DFT results

r2SCAN+rVV10 run on IO2 in P21/c finished: volume = 15.8 Å3/atom; vs observed: volume 16.22 Å³/atom (298 K, diffraction)
r²SCAN run on K9Sm3Si12O32F2 in P-1 finished: volume = 15.4 Å3/atom; vs observed: volume 15.42 Å³/atom (294 K, diffraction)
r2SCAN+U run on Sr2CuFeO6 in P4/mmm finished: volume = 11.3 Å3/atom
r²SCAN run on Ba10CaY4Cu15O35 in P-1 finished: volume = 13.2 Å3/atom
r²SCAN run on ZrPd6Pt5 in Immm finished: volume = 15.4 Å3/atom
r²SCAN run on ScCo5 in P6/mmm finished: volume = 12.9 Å3/atom
r²SCAN run on Ba3PaPu2O9 in C2/m finished: volume = 17.3 Å3/atom
r²SCAN run on Y2Ni3IrP4 in P-4m2 finished: volume = 14.6 Å3/atom
r2SCAN+rVV10 run on C14H15BrN2O in P-1 finished: volume = 9.3 Å3/atom
r²SCAN run on SrCa2Au6 in Immm finished: volume = 23.7 Å3/atom
r²SCAN run on LaNi2Zn10 in Fmmm finished: volume = 15.1 Å3/atom
r2SCAN+rVV10 run on Tl6SeBr2Cl2 in C2/m finished: volume = 32.1 Å3/atom
r²SCAN run on Ru2ZnGe in P4/mmm finished: volume = 13.4 Å3/atom
r2SCAN+U run on Li4FeHfO6 in C2 finished: volume = 9.3 Å3/atom
r2SCAN+rVV10 run on Rb6Br5 in C2/m finished: volume = 44.1 Å3/atom
r²SCAN run on La3Mg7Pd4 in C2/m finished: volume = 22.7 Å3/atom
r²SCAN run on YNbRh2Bi2 in Pmn21 finished: volume = 22.3 Å3/atom
r²SCAN run on AgHgRhCl6 in P-31c finished: volume = 23.4 Å3/atom
r²SCAN run on K3Y2PuO6 in C2/m finished: volume = 16.5 Å3/atom
r²SCAN run on LaCu5Au7 in Imm2 finished: volume = 16.6 Å3/atom
r2SCAN+rVV10 run on AgPbCl3 in Cm finished: volume = 27.6 Å3/atom
r²SCAN run on Co5Si in P4/mmm finished: volume = 10.7 Å3/atom
r²SCAN run on VW3Mo8 in Immm finished: volume = 15.5 Å3/atom
r²SCAN run on LaRhSi2 in R-3m finished: volume = 19.4 Å3/atom